TbSBr (space group Pmmn) by HSE06+D3(BJ) (remark: not the ground state) → magnetic moment 2.0 μ_B/atom
TaWSi2C4 (space group P3m1) by PBEsol → min. optical phonon freq. at Γ (imag. as negative) 72.71 1/cm
Rh2CuV (space group Fm-3m) by r2SCAN → ⟨v_F⟩ 2.867 10⁵ m/s
AsSeCl (space group P3m1) by r²SCAN+D3(BJ) (remark: without LO-TO splitting) → ω_max(Γ) 281 1/cm
LaPtBi2 (space group P4/nmm) by PBEsol → mean atomic volume 26 A^3/atom
CaAuAgGe2 (space group I-4m2) by PET-OMat-S (machine-learned potential) → mean atomic volume 21 A^3/atom
PbLaNaSeTe2 (space group Cmcm) by PBEsol → m_h* (harmonic average over directions) 0.591 m_0
FrRb3Se2 (space group P-4m2) by r2SCAN → highest zone-center phonon frequency of the computed cell 107.1 1/cm
CoRhSi4 (space group I422) by r2SCAN → volumetric mass density 5.821 g/cm3, nearest-neighbor distance averaged over all atoms 2.418 angstrom, average nearest-neighbor distance around Co (CN = 10) 2.475 angstrom, average nearest-neighbor distance around Rh (CN = 10) 2.475 angstrom
half-Heusler lanthanum platinum bismuthide by PBEsol → VRH shear modulus G 36.84 GPa, Young's modulus (Voigt–Reuss–Hill average) 97.10 GPa, elastic modulus C11 153.8 GPa, elastic modulus C12 56.49 GPa, elastic modulus C44 30.55 GPa, Poisson's ratio (Voigt–Reuss–Hill average) 0.318
Rb2NaGaI4 (space group P2/m) by r²SCAN+SOC → mean atomic volume 42 A^3/atom
Cu3Al (space group P63/mmc) by PET-OMAD-S (machine-learned potential) → compression modulus 132 GPa
MgV2Rh3 (space group P4/mmm) by r2SCAN → volumetric mass density 8.556 g/cm3, nearest-neighbor distance averaged over all atoms 2.606 angstrom, unit-cell parameter a 2.855 angstrom, c 10.36 angstrom, mean bond length between the V site and its 8 nearest neighbours 2.612 angstrom
Na2AuCoO4 (space group Cm) by r2SCAN (remark: doubtful) → m_h* (harmonic average over directions) 4.712 m_0
ZrAuZn (space group P63/mmc) by HSEsol → mean atomic volume 17 A^3/atom
Mn2FeCoAl8 (space group I4/mmm) by HISS (remark: doubtful) → mean atomic volume 13 A^3/atom
ordered Au2Sn0.5Si0.5Bi2 (space group Pm), (001) plane strained biaxially by +0.75% by PBEsol → unit-cell parameter a 5.695 angstrom, b-axis length 4.091 angstrom, c 10.82 angstrom, volumetric mass density 11.66 g/cm3, nearest-neighbor distance averaged over all atoms 2.700 angstrom, shortest center-to-vertex distance in the Si coordination polyhedron 2.401 angstrom
AlGaS2 (space group Cm) by PET-OMat-S+D3(BJ) (machine-learned potential) → compression modulus 28 GPa
CZTS (Cu2ZnSnS4) (space group I-42m), +0.75% uniaxial strain parallel to [100] by r²SCANh → mean atomic volume 20 A^3/atom [expt.: unstrained Cu2ZnSnS4 (I-4): volume 20.02 Å³/atom (293 K, diffraction)]
GaSn2 (space group C2/m) by r2SCAN → formation energy per atom 0.2 eV per atom
chalcopyrite silver gallium telluride by DD-RSH-CAM → calculated bandgap 1.4 eV [expt.: band gap 1.32 eV (chalcopyrite, 298 K, direct)]
OsGaTl (space group I4mm) by r2SCAN → formation energy per atom 0.4 eV per atom
tetradymite-type Sb2SeTe2 (space group R-3m) by optPBE-vdW (remark: doubtful: so small a gap may close between the k-points) → calculated bandgap 0.1 eV [expt.: band gap 0.34 eV (296 K, optical transmission)]
Ti2Al (space group P63/mmc) by r2SCAN → min. optical phonon freq. at Γ (imag. as negative) 129.0 1/cm